First-principles data

[r2SCAN meta-GGA] cubic perovskite SrGeO3: cell volume per atom = 11.0 Å3/atom; vs observed: SrGeO3 (C2/c): volume 15.91 Å³/atom (293 K, diffraction)
[r2SCAN+U] Ba3TiO5 (P4/ncc): shear elastic modulus = 36 GPa, E-modulus = 88 GPa
[HSE06 hybrid DFT] Ruddlesden-Popper Ti2Ca3O7: magnetic moment = 0.00 μ_B/atom
[PET-MAD corrected by r2SCAN+U, by classical dynamics] rubidium strontium bismuth fluoride RbSrBiF6 (No. 8), element: F, temperature: 800, vacancies: 0: base-10 logarithm of the fluorine tracer diffusion coefficient (or its upper limit) in the pristine crystal at 800 K from molecular dynamics using a DFT-corrected interatomic potential = -5.41 cm²/s, log₁₀ of the 800 K F ionic conductivity σ (defect-free lattice, may be an upper limit) = -0.32 log₁₀ of S/cm, Arrhenius barrier E_act for F diffusion in the ideal crystal, by MD with a DFT-corrected force field = 0.50 eV
[r2SCAN meta-GGA] Nb3Cu2Pb2 intermetallic (No. 123): crystal density = 9.46 g/cm³, formation energy ΔE_cp relative to the most competing phases = 110 meV per atom, cohesive energy (E_coh) = 4.58 eV atom⁻¹, Fermi-level density of states = 0.55 per eV per atom
[r2SCAN+rVV10] cadmium cobalt sulfide CdCoS2 (No. 122): maximum atomic magnetic moment μ_max = 2.25 μB, saturation magnetization = 0.00 T, energy by which FM order is favored over the best competing order = -118 meV per magnetic atom
[DD-RSH-CAM with spin-orbit coupling] Ga2S3 (C2221): calculated energy gap = 3.21 eV; vs observed: Ga2S3 (α): optical gap 3.42 eV (77 K)
[r2SCAN meta-GGA] calcium magnesium nickel hydride CaMg3Ni2H8 (No. 4): magnetic moment = 0.00 μ_B/atom